DFT results

1. Ni<sub>3</sub>O<sub>4</sub>(OH)<sub>2</sub> (No. 2): r2SCAN meta-GGA site magnetic moment (max.) 1.61 Bohr magnetons, saturation magnetization 0.00 T, energy gain of the FM state over the most stable alternative spin configuration -11 meV per magnetic atom
2. intermetallic U<sub>3</sub>Hf<sub>9</sub>Re<sub>2</sub> (No. 194): r2SCAN meta-GGA density ρ 14.98 g/cm^3, energy relative to competing phases 218 meV/atom, cohesive energy (E<sub>coh</sub>) 6.25 eV/atom, electronic DOS g(E<sub>F</sub>) 1.41 per eV per atom
3. CsNiGaF6 (Imma): r²SCAN+U site magnetic moment (max.) 1.75 Bohr magnetons, saturation magnetization 0.00 T, energy gain of the FM state over the most stable alternative spin configuration -8 meV per magnetic atom
4. BiI3-type ErI<sub>3</sub>: HSE06 hybrid DFT (remark: 4f levels left out) calculated band gap 3.73 eV
5. intermetallic Zr<sub>3</sub>V<sub>5</sub>Co (No. 74): r2SCAN meta-GGA atomic volume 16.2 A^3/atom
6. ytterbium fluoride (YbF<sub>3</sub>) (No. 62): r2SCAN meta-GGA atomic volume 11.8 A^3/atom [observed: volume = 11.68 Å³/atom (diffraction)]
7. BeF2 (Fd-3m): r²SCAN+rVV10 total magnetic moment per atom 0.00 μB/atom
8. intermetallic Ti<sub>2</sub>VMnOs<sub>4</sub> (No. 123): r2SCAN meta-GGA density ρ 14.15 g/cm^3, energy relative to competing phases 51 meV/atom, cohesive energy (E<sub>coh</sub>) 6.69 eV/atom, electronic DOS g(E<sub>F</sub>) 0.44 per eV per atom
9. KCu(CN)2 (C2/m): r2SCAN meta-GGA atomic volume 20.7 A^3/atom
10. sodium calcium bismuth oxide (NaCaBiO<sub>3</sub>) (No. 144): r²SCAN+rVV10 ΔE<sub>f</sub> -2.08 eV/atom
11. lithium iron molybdenum oxide (Li<sub>4</sub>Fe<sub>3</sub>MoO<sub>8</sub>) (No. 160): HSE06 hybrid DFT atomic volume 9.1 A^3/atom
12. lithium iron fluoride (LiFeF<sub>4</sub>) (No. 109): PBE0 ΔE<sub>f</sub> -2.82 eV/atom
13. hexagonal Ge2Sb2Te5 (P-3m1): r²SCAN+rVV10 density ρ 6.34 g/cm^3, energy relative to competing phases 17 meV/atom, cohesive energy (E<sub>coh</sub>) 3.00 eV/atom [observed: density = 6.35 g/cm³ (trigonal, single crystal, X-ray density)]
14. bismuth vanadium oxide (BiVO<sub>4</sub>) (No. 154): DFT (PBE) atomic volume 18.4 A^3/atom [observed: BiVO4 (Pbcn): volume = 13.44 Å³/atom (diffraction)]
15. CsMnSiO<sub>4</sub> (No. 166): r²SCAN+U (remark: the magnetic order is undecided) site magnetic moment (max.) 3.33 Bohr magnetons, saturation magnetization 0.36 T, absolute spin polarisation at the Fermi level 100 %, energy gain of the FM state over the most stable alternative spin configuration 0.0 meV per magnetic atom
16. thallium bromide (TlBr) (No. 109): HSE06 hybrid DFT calculated band gap 3.23 eV [observed: TlBr (cubic, Pm-3m): band gap = 2.64 eV (4.2 K)]
17. Sr<sub>2</sub>InSbO<sub>6</sub> (No. 14): r2SCAN meta-GGA density ρ 6.30 g/cm^3, energy relative to competing phases -45 meV/atom, cohesive energy (E<sub>coh</sub>) 4.98 eV/atom [observed: Sr2InSbO6 (cubic, Fm-3m): density = 6.34 g/cm³]
18. intermetallic Th<sub>3</sub>Ru<sub>2</sub>PtAl<sub>3</sub> (No. 189): r2SCAN meta-GGA ΔE<sub>f</sub> -0.84 eV/atom
19. thallium silver gold sulfide (TlAg<sub>2</sub>AuS<sub>2</sub>) (No. 162): HSE06 hybrid DFT atomic volume 29.3 A^3/atom
20. iron oxide (Fe<sub>2</sub>O<sub>3</sub>) (No. 36): HSE06 hybrid DFT ΔE<sub>f</sub> -1.69 eV/atom [observed: Fe2O3 (α, R-3c): formation enthalpy = -824.2 kJ/mol, or -1.708 eV/atom (298 K)]
21. calcium magnesium telluride (CaMgTe<sub>2</sub>) (No. 129): r²SCAN+rVV10 calculated band gap 1.29 eV
22. Hg7O6Cl2 (P-1): r2SCAN meta-GGA ΔE<sub>f</sub> -0.46 eV/atom
23. bismuth cadmium sulfide (Bi<sub>2</sub>CdS<sub>4</sub>) (No. 12): a fit to the RPA's screening (on r²SCAN's bands) screening parameter μ 1.24 Å⁻¹
24. sodium cobalt oxide (Na<sub>2</sub>Co<sub>5</sub>O<sub>10</sub>) (No. 1): r²SCAN+U atomic volume 11.2 A^3/atom
25. sodium cobalt oxide (Na<sub>4</sub>CoO<sub>3</sub>) (No. 9): r2SCAN meta-GGA density ρ 2.87 g/cm^3, energy relative to competing phases 0 meV/atom, cohesive energy (E<sub>coh</sub>) 3.58 eV/atom
26. RbOH·H<sub>2</sub>O (No. 36): r²SCAN+D3 atomic volume 11.2 A^3/atom
27. Ag<sub>2</sub>HgSI<sub>2</sub> (No. 20): r2SCAN meta-GGA atomic volume 31.2 A^3/atom [observed: Ag2HgSI2 (Cmc21): volume = 30.60 Å³/atom (diffraction)]
28. MnP4O11 (P-1): r²SCAN+U (remark: the magnetic order is undecided) site magnetic moment (max.) 4.27 Bohr magnetons, saturation magnetization 0.00 T, energy gain of the FM state over the most stable alternative spin configuration 0.0 meV per magnetic atom
29. technetium nitride (Tc<sub>6</sub>N) (No. 162): r2SCAN meta-GGA shear modulus μ 150 GPa, Young's modulus E 390 GPa
30. lithium cobalt niobium oxide (LiCoNbO<sub>4</sub>) (No. 36): r²SCAN+U site magnetic moment (max.) 2.56 Bohr magnetons, saturation magnetization 0.00 T, energy gain of the FM state over the most stable alternative spin configuration -2 meV per magnetic atom
31. potassium cobalt nitride (KCoN) (No. 131): r2SCAN meta-GGA site magnetic moment (max.) 1.85 Bohr magnetons, saturation magnetization 0.00 T, energy gain of the FM state over the most stable alternative spin configuration -368.7 meV per magnetic atom
32. vanadium nickel phosphide (V<sub>5</sub>Ni<sub>4</sub>P<sub>4</sub>) (No. 87): DFT (PBE) ΔE<sub>f</sub> -0.77 eV/atom